Calculated properties

Crystal; Symmetry; Case; Functional; Remark; Result; measured
CdHgZr2P3Cl3; Cm, monoclinic; -; LDA; doubtful: it includes the strain energy of another functional's geometry; enthalpy of formation -0.78 eV per atom; -
HgTe; P3_221, trigonal; Ag substitutional on Hg, 1-in-12 replacement; r2SCAN; -; "computed max. energy gap near EF 0.501 eV; computed ε(lowest unoccupied) − ε(highest occupied) 0.000 eV"; undoped HgTe (zincblende, F-43m): band gap = 0.0 eV (298 K, zero-gap, direct)
InMnPCl; R3m; sheet, 2 layers; rev-vdW-DF2; -; net spin moment 0.68 Bohr magnetons per atom; -
ordered Hf0.25Zr0.75; P6_3/mmc, hexagonal; (0001) facet, 7.6 Å thick film; PET-MAD-S 1.6 (machine-learned potential); -; E_surf 1.88 J m⁻²; -
YB4; P4/mbm, tetragonal; (100) facet, 14.2 Å thick film; r2SCAN; -; D(E) averaged from about 0.2 eV below to about 0.2 eV above EF 0.211 states/eV per atom; -
HfZrSnS6; P3m1, trigonal; Bi substitutional on Zr, 1-in-4 replacement; r2SCAN+rVV10; doubtful; "total spin moment per cell 0.007 Bohr magnetons; maximum atom-resolved spin moment 0.001 Bohr magnetons"; -
SnTe2; Pa-3, cubic; (001) facet, 11.2 Å thick film; PBEsol; -; "mean nearest-neighbour distance 2.854 Å; film thickness measured between the outermost atomic centers 8.460 Å; minimum nearest-neighbour distance 2.746 Å"; -
ordered Sn0.75Ge0.25O2; Pmmm, orthorhombic; P substitutional on O (site 1 of 4), 1-in-16 replacement; PBE; -; "total spin moment per cell 1.042 Bohr magnetons; maximum atom-resolved spin moment 0.314 Bohr magnetons"; -
RbKTiCl6; F-43m, cubic; Sn substitutional on Ti, 1-in-4 replacement; WC; doubtful: it includes the strain energy of another functional's geometry; substitution energy E_sub 3.50 eV; -
ordered ZnSe0.25S0.75; P-43m, cubic; -; PET-MAD-S 1.6 (machine-learned potential); -; mean atomic volume 20.4 Å³/atom; -
SnSSe; P-3m1, trigonal; As substitutional on Se, 1-in-8 replacement; PBE+D3(BJ); doubtful: the moment doesn't fit the electron count, so bands are partly filled on this k-mesh; "total spin moment per cell 0.778 Bohr magnetons; maximum atom-resolved spin moment 0.212 Bohr magnetons"; -
ordered In0.2Ga0.8P; Cm, monoclinic; (010) facet, 5.8 Å thick film; r2SCAN; -; valence band maximum below the vacuum level 5.59 eV; -
K2As2SnS6; P-3, trigonal; -; PBE+D3; -; "computed max. energy gap near EF 0.917 eV; computed ε(lowest unoccupied) − ε(highest occupied) 0.917 eV"; optical gap = 1.89 eV (at an unstated temperature, by diffuse reflectance, on a powder)
InAl2N3; P3m1, trigonal; neutral Al monovacancy (site 4 of 4), relative to the pure elements, supercell of 48 atoms; PBEsol; -; E_form 8.18 eV; -
In6SbAs2P3; P31m; (10-10) surface, 6.5 Å film; r2SCAN+D3(BJ); -; computed minimum direct band gap 1.558 eV; -
ScNbInC; P63mc; -; PBE; -; D(E) averaged from about 0.4 eV below to about 0.4 eV above EF 0.388 states/eV per atom; -